Calculated properties

## CuCrF6 in P2221
r2SCAN+U results
average volume per atom: 10.6 Å3/atom

## Zr2U in P-6m2, No. 187
r²SCAN results
average volume per atom: 23.1 Å3/atom

## kaolinite (Al2Si2O9H4)
r2SCAN+D4 results
average volume per atom: 9.6 Å3/atom
experimental value: volume = 9.67 Å³/atom (2 K, diffraction)

## cesium perchlorate (CsClO4) in P2_1/m, No. 11
r²SCAN results
average volume per atom: 19.4 Å3/atom
experimental value: CsClO4 (F-43m): volume = 21.01 Å³/atom (diffraction)

## Rh6Nb7 in R-3m, No. 166
r²SCAN results
average volume per atom: 16.1 Å3/atom

## PtRhF6 in P-1
r²SCAN results
average volume per atom: 12.4 Å3/atom

## Sc2Te in P4/nmm
PBE results
average volume per atom: 22.9 Å3/atom

## Zn2SrAs2 in P-3m1, No. 164
HSE06 results
average volume per atom: 22.6 Å3/atom

## MoBe2N3 in P6_3/mmc, No. 194
r²SCAN results
average volume per atom: 8.6 Å3/atom

## VCuLi2S4 in I-4, No. 82
r2SCAN+rVV10 results
average volume per atom: 19.2 Å3/atom

## TlCu2C3N3 in Cm, No. 8
r²SCAN results
average volume per atom: 17.5 Å3/atom

## scheelite-type sodium perrhenate
r²SCAN results
average volume per atom: 13.8 Å3/atom

## dicobalt nitride (Co2N) in Pnnm, No. 58
r²SCAN results
average volume per atom: 9.2 Å3/atom
experimental value: volume = 9.52 Å³/atom (diffraction)

## CrGeSbO6 in P4_2nm, No. 102
r2SCAN+U results
average volume per atom: 10.3 Å3/atom

## Zr8O in P-3m1, No. 164
r²SCAN results
average volume per atom: 21.0 Å3/atom

## CdBiO2I in P4/mmm, No. 123
r2SCAN+rVV10 results
average volume per atom: 20.4 Å3/atom

## AuLaO in P4/nmm, No. 129
r2SCAN+rVV10 results
average volume per atom: 20.3 Å3/atom

## Sn4Ag4Hf3 in P-43m, No. 215
r²SCAN results
average volume per atom: 23.8 Å3/atom

## WO2Cl2 in Pmc21
r2SCAN+D4 results
average volume per atom: 23.7 Å3/atom

## TaHfY2N5 in Cm, No. 8
PBEsol results
average volume per atom: 13.6 Å3/atom

## HP-bismuth oxide
r²SCAN results
average volume per atom: 16.1 Å3/atom
experimental value: Bi2O3 (P-421c): volume = 16.91 Å³/atom (diffraction)

## SrNi2PtO6 in C2
r²SCAN results
average volume per atom: 13.1 Å3/atom

## TiCs4Te4 in P-42_1c, No. 114
PBE results
average volume per atom: 52.2 Å3/atom

## Ru6GdP4 in P-6m2, No. 187
r²SCAN results
average volume per atom: 14.0 Å3/atom

## BaGeB2O6 in P1, No. 1
PBE results
average volume per atom: 11.8 Å3/atom

## Ca2AuO2Br in R-3m
HSE06 results
average volume per atom: 20.0 Å3/atom

## Fe3CuNa2O8 in C2/m, No. 12
r²SCAN results
average volume per atom: 11.4 Å3/atom

## FeNd3O6 in Cmc2_1, No. 36
r2SCAN+U results
average volume per atom: 15.0 Å3/atom

## double perovskite NbTmSr2O6
PBE results
average volume per atom: 14.1 Å3/atom

## MnOF2 in P4/mbm, No. 127
r2SCAN+U results
average volume per atom: 12.8 Å3/atom

## Fe2KO3 in Cm, No. 8
r2SCAN+U results
average volume per atom: 11.9 Å3/atom

## thorium disilicide (ThSi2) in I4_1/amd, No. 141
r²SCAN results
average volume per atom: 20.5 Å3/atom
experimental value: volume = 20.35 Å³/atom (diffraction)